Calculated properties

Within DFT (PBE), GeTe in Pnma is found to have a cell volume per atom of 28 Å³/atom. As measured, GeTe (Fm-3m) has a volume of 27.27 Å³/atom (diffraction). Within DFT (LDA), Si₄Ge₃C in #215 is found to have a cell volume per atom of 18 Å³/atom. Within DFT (PBEsol), hexagonal InGaO3 in P63/mmc is found to have a cell volume per atom of 12 Å³/atom. When it is measured, the volume is 11.42 Å³/atom (diffraction). Within PET-OMAD-S (machine-learned potential), La3ScGe4Si4 in C222 is found to have a cell volume per atom of 21 Å³/atom. delta-titanium hydride in #225 was studied in DFT (r2SCAN), where its cell volume per atom equals 7 Å³/atom. Measurements on TiH2 (Fm-3m) find a volume of 7.25 Å³/atom (diffraction). Within GFN1-xTB (tight binding), Ti₇CrCN₃ in #5 is found to have a cell volume per atom of 11 Å³/atom. AlGa₂As₃ in #36 was studied in DFT (PBEsol), where its cell volume per atom equals 23 Å³/atom. Within EAM (force field), Ag4Al in R-3m is found to have a cell volume per atom of 17 Å³/atom.